When GaN (F-43m) is measured, the Young's modulus is 293 GPa (film, Berkovich nanoindentation). When GaN (wurtzite, P63mc) is measured, the shear modulus is 121 GPa (single crystal, indentation). We ran r2SCAN+rVV10 on zincblende GaN (space group F-43m, #216) and found that its shear modulus is 112 GPa and its Young's modulus is 284 GPa.
We ran DFT (r2SCAN) on Ir$_{7}$Ru (space group Fm-3m, #225) and found that its shear modulus is 243 GPa and its Young's modulus is 599 GPa.
When Al$_{5}$C$_{3}$N (space group P6$_{3}$mc, #186) is calculated with DFT (r2SCAN), the shear modulus is 124 GPa and the Young's modulus is 300 GPa.
We ran DFT (r2SCAN) on TaNb4W4 (space group I4/mmm) and found that its shear modulus is 63 GPa and its Young's modulus is 172 GPa.
We ran r2SCAN+rVV10 on Cu$_{4}$S$_{16}$Sn$_{7}$ (space group R-3m, #166) and found that its shear modulus is 24 GPa and its Young's modulus is 62 GPa.
We ran DFT (r2SCAN) on CaPtSi$_{3}$ (space group I4mm, #107) and found that its shear modulus is 50 GPa and its Young's modulus is 130 GPa.
When C$_{3}$Ti$_{2}$Zr$_{2}$ (space group C2/m, #12) is calculated with DFT (r2SCAN), the shear modulus is 140 GPa and the Young's modulus is 336 GPa.
When quaternary Heusler CoMnRhSn (space group F-43m, #216) is calculated with DFT (r2SCAN), the shear modulus is 75 GPa and the Young's modulus is 196 GPa.
We ran DFT (r2SCAN) on ErGe2Ni2 (space group #139) and found that its shear modulus is 53 GPa and its Young's modulus is 141 GPa.
We ran r2SCAN+rVV10 on Mg2GaSbN4 (space group Pc) and found that its shear modulus is 74 GPa and its Young's modulus is 191 GPa.
When Au$_{3}$GeLa$_{4}$ (space group Pmm2, #25) is calculated with DFT (r2SCAN), the shear modulus is 19 GPa and the Young's modulus is 51 GPa.
When KPd$_{4}$Se$_{2}$ (space group Cmmm, #65) is calculated with DFT (r2SCAN), the shear modulus is 18 GPa and the Young's modulus is 47 GPa.
When SeTe$_{2}$Zn$_{3}$ (space group Cc, #9) is calculated with DFT (r2SCAN), the shear modulus is 27 GPa and the Young's modulus is 69 GPa.
When NiSnS (space group P213) is calculated with DFT (r2SCAN), the shear modulus is 65 GPa and the Young's modulus is 162 GPa.
We ran DFT (LDA) on AlSiW (space group P3$_{2}$12, #153) and found that its shear modulus is 139 GPa and its Young's modulus is 343 GPa.
When Al$_{2}$C$_{2}$Nb$_{3}$Ti (space group P3m1, #156) is calculated with DFT (r2SCAN), the shear modulus is 122 GPa and the Young's modulus is 297 GPa.
When Ge$_{4}$Ir (space group P3$_{1}$21, #152) is calculated with DFT (r2SCAN), the shear modulus is 69 GPa and the Young's modulus is 174 GPa.
When ZrTi4N (space group C2/c) is calculated with DFT (PBEsol), the shear modulus is 63 GPa and the Young's modulus is 163 GPa.
We ran r2SCAN+rVV10 on HfSe$_{4}$Te (space group P2/m, #10) and found that its shear modulus is 21 GPa and its Young's modulus is 51 GPa.
We ran DFT (r2SCAN) on Ni$_{12}$P$_{7}$Zr$_{2}$ (space group P-6, #174) and found that its shear modulus is 81 GPa and its Young's modulus is 216 GPa.
We ran DFT (r2SCAN) on AgGe$_{2}$Sr (space group Pnma, #62) and found that its shear modulus is 31 GPa and its Young's modulus is 80 GPa.
Experiment gives AlC2Ti3 (P63/mmc) a shear modulus of 124 GPa and a Young's modulus of 297 GPa. When alpha-AlC$_{2}$Ti$_{3}$ is calculated with r2SCAN+rVV10, the shear modulus is 141 GPa and the Young's modulus is 332 GPa.
We ran DFT (r2SCAN) on CuNiSc (space group Cmcm, #63) and found that its shear modulus is 45 GPa and its Young's modulus is 120 GPa.
When Hf$_{3}$ScZr$_{2}$ (space group P-62m, #189) is calculated with DFT (r2SCAN), the shear modulus is 55 GPa and the Young's modulus is 139 GPa.